- tetragonal AlLa2O6Ru [#87], +1.2% uniaxial strain along [001]: PBE net magnetic moment 0.10 μB per atom
- Br4CoMn, two-dimensional crystal: optB86b-vdW net magnetic moment 1.30 μB per atom
- monoclinic O17Rb3Ti7V [#8]: r2SCAN net magnetic moment 0.07 μB per atom
- tetragonal Bi2MnSr [#119], +1.5% uniaxial strain along [110]: PBE net magnetic moment 0.00 μB per atom
- monoclinic Co5O12Sb [#12]: PBE+D3(BJ) net magnetic moment 0.22 μB per atom
- trigonal BiMnPdSb [#156], -1.5% biaxial strain in the (0001) plane: PBEsol net magnetic moment 0.00 μB per atom
- rhombohedral AlO3V [#155], +1.5% biaxial strain in the (0001) plane, other dimensions held: PBEsol net magnetic moment 0.40 μB per atom
- orthorhombic CoMnNi2 [#47], -3% uniaxial strain along [001]: PBE net magnetic moment 0.00 μB per atom
- orthorhombic Co2FeNi [#25], on the lattice of FeCo2Pd: PBEsol net magnetic moment 1.66 μB per atom
- α-manganese(II) sulfide [#225], -2.4% biaxial strain in the (001) plane: revPBE (remark: not the ground state) net magnetic moment 2.21 μB per atom
- tetragonal CaO4RuSr [#107]: LDA net magnetic moment 0.00 μB per atom
- tetragonal La2NiO6Ti [#123], at 6 GPa: PBE net magnetic moment 0.07 μB per atom
- monoclinic nickel thiophosphate [#12], -0.5% uniaxial strain along [100]: LDA net magnetic moment 0.00 μB per atom
- hexagonal B2Co3Zr [#191], on the lattice of GdCo3B2: AM05 net magnetic moment 0.00 μB per atom
- VReS3Se [P3m1], on the lattice of WReS3Se: LDA net magnetic moment 0.10 μB per atom
- cubic BaO6Ru2Sr [#225]: PBEsol net magnetic moment 0.29 μB per atom
- tetragonal C2Co3Fe3Zn2 [#99]: PBEsol net magnetic moment 0.52 μB per atom
- orthorhombic FeRu [#65], at 4 GPa: PBEsol net magnetic moment 1.64 μB per atom
- half-Heusler PdMnSb [F-43m]: PBE net magnetic moment 1.35 μB per atom [experiment: net moment = 1.32 μB/atom]
- NbCo2Ni [Pmm2]: RPBE net magnetic moment 0.60 μB per atom
- Rb4CaNi3F12 [R-3m]: r2SCAN net magnetic moment 0.30 μB per atom
- orthorhombic ScSn2V [#31], spins alternating (001) planes: r2SCAN net magnetic moment 0.00 μB per atom
- orthorhombic Fe2RbS3 [#63]: r2SCAN net magnetic moment 0.83 μB per atom
- cubic AuCoCu2 [#216]: PBE net magnetic moment 0.44 μB per atom
- orthorhombic AsBrV [#65], at 3 GPa: r2SCAN net magnetic moment 0.09 μB per atom
- rock-salt chromium mononitride: PBEsol (remark: not the ground state) net magnetic moment 0.97 μB per atom
- trigonal Fe3GeIr6Si2 [#164], on the lattice of Fe3Co6GeSi2: PBEsol net magnetic moment 0.78 μB per atom
- B20 manganese monosilicide [#198], -1.5% biaxial strain in the (001) plane: revTPSS net magnetic moment 0.50 μB per atom [experiment: unstrained MnSi (cubic B20, P213): saturation moment per atom = 0.2 μB (single crystal, SQUID magnetometry)]
- monoclinic PtTe4Ti [#10]: PBE net magnetic moment 0.04 μB per atom
- WNbCrN3 [R32]: LDA net magnetic moment 0.13 μB per atom
- tetragonal AlLiNi2O4 [#129]: PBE+U net magnetic moment 0.00 μB per atom
- orthorhombic O6Pb2SbV [#38], +2% uniaxial strain along [010]: PBE+U (remark: doubtful: the cells may be in different spin or electronic states, so their differences needn't come from the stated change) net magnetic moment 0.17 μB per atom